How well do first-principles methods describe BaZn(CN2)2 (Pbca)?

Volume: lab: 15.48 Å³/atom (293 K, diffraction) | calculated: DFT-r2SCAN 15.29 Å³/atom; r2SCAN+rVV10 14.93 Å³/atom